compound & space group & system & method & remark & result & experiment \\
\hline
TaWSe₂Te₂ & P3m1, #156 & +1.5% biaxial strain in the (0001) plane & PBE+D3(BJ) & - & total energy per atom referenced to zero strain 3.317 meV atom⁻¹; mean biaxial stress (tension positive) 1.952 GPa & - \\
Cd₃Mg₄O₇ & Imm2, #44 & +1% uniaxial strain along [010] & r2SCAN & - & hole effective mass (harmonic mean over directions) 1.526 mₑ; total energy per atom referenced to zero strain 0.379 meV atom⁻¹; uniaxial stress (tension positive) 0.954 GPa & - \\
ordered Sb₂Se₀.₅Te₂.₅ & P1, #1 & +1% biaxial strain in the (010) plane, other dimensions held & r2SCAN+D3(BJ) & - & computed energy gap 0.32 eV & - \\
Ti₃Cr₂N₅ & C2/m, #12 & - & PBE & - & magnetic moment 0.41 μB/atom & - \\
RuGe & F4̄3m, #216 & - & r2SCAN & - & energy relative to the P213 phase 743.2 meV atom⁻¹ & - \\
PbGeSSe & Pmc2₁, #26 & -1% biaxial strain in the (010) plane & LAK & doubtful: it relaxed to a cell whose proportions differ from the given one's by over 8% & atomic volume 27.5 Å³/atom & - \\
TiCrCN & R3m & - & r2SCAN+rVV10 & not the ground state & density of states within about 0.2 eV of the Fermi energy 0.355 states/eV per atom; mean Fermi velocity ⟨vF⟩ 3.790 10⁵ m/s; spin polarization near the Fermi level 48.98 %; largest local spin magnetic moment μ_spin 2.537 Bohr magnetons & - \\
Cd2ZnS2Se & Imm2 & -1.2% uniaxial strain along [010] & PBEsol & - & computed energy gap 1.05 eV & - \\
ZnSiN₂ & R3̄m, #166 & - & r2SCAN & doubtful: it includes the strain energy of another functional's geometry & formation energy from the elements -0.44 eV/atom & - \\
In2AlGaO6 & Cm & -4.5% biaxial strain in the (100) plane & RPBE & - & total energy per atom referenced to zero strain 37.05 meV atom⁻¹; mean biaxial stress (tension positive) -10.37 GPa & - \\
Ti₂HfCN₂ & I4/mmm, #139 & - & SevenNet-l3i5 (machine-learned potential) & - & formation energy from the elements -1.44 eV/atom & - \\
wolframite-type ScTaO₄ & P2/c, #13 & -1.5% uniaxial strain along [001] & PBE & doubtful & hole effective mass (harmonic mean over directions) 3.164 mₑ & - \\
Pb₇S₅Te₂ & C2/m, #12 & +1.5% uniaxial strain along [010], other dimensions held & PBEsol & - & ⟨dNN⟩ 2.969 Å; distance from sulfur to the closest atom in its first coordination shell 2.910 Å; distance from S to its farthest first-shell neighbor 3.074 Å & - \\
Ga₃Al₄PAs₆ & Cm, #8 & -2% biaxial strain in the (100) plane & PET-MAD-S 1.6 (machine-learned potential) & - & atomic volume 21.8 Å³/atom & - \\
Mg₂TlCd & F4̄3m, #216 & - & PBE & - & density of states within about 0.2 eV of the Fermi energy 0.497 states/eV per atom & - \\
GaSb₃Se₂Te₄ & Pm, #6 & - & PET-OMat-S+D3(BJ) (machine-learned potential) & - & VRH shear modulus G 15.44 GPa; Hill-averaged Young's modulus 41.20 GPa & - \\
CdBr2 & - & sheet & PBEsol+D3(BJ) & - & ionization potential 7.08 eV & - \\
wurtzite AlSb & - & -0.5% biaxial strain in the (11-20) plane & PBEsol & - & lowest Γ-point phonon frequency excluding acoustic modes (imaginary reported as negative) 42.72 cm-1 & - \\
rutile-type NiF₂ & - & -0.8% biaxial strain in the (001) plane & r2SCAN & - & hole effective mass (harmonic mean over directions) 5.949 mₑ; largest local spin magnetic moment μ_spin 1.701 Bohr magnetons; total energy per atom referenced to zero strain 0.822 meV atom⁻¹; mean biaxial stress (tension positive) -1.497 GPa & unstrained NiF2 (tetragonal, P42/mnm): ordered moment = 2 μB (for Ni, 23 K) \\
RhCu3 & Cmmm & -1.5% biaxial strain in the (001) plane & PBEsol & - & atomic volume 11.9 Å³/atom & - \\
NbMo₃S₈ & P6̄m2, #187 & -1.5% uniaxial strain along [0001] & LDA & - & density of states within about 0.4 eV of the Fermi energy 0.191 states/eV per atom & - \\
TaVSi4 & C222 & - & PET-OMat-S (machine-learned potential) & without LO-TO splitting & highest-frequency Γ mode without LO–TO splitting 435 cm-1 & - \\
PdAuSn₈ & C222, #21 & +1.5% biaxial strain in the (001) plane & PBE & - & atomic volume 25.8 Å³/atom & - \\
RbLaS₂ & R3̄m, #166 & -1% biaxial strain in the (0001) plane & WC & - & atomic volume 29.4 Å³/atom & unstrained RbLaS2 (R-3m): volume = 30.54 Å³/atom (293 K, diffraction) \\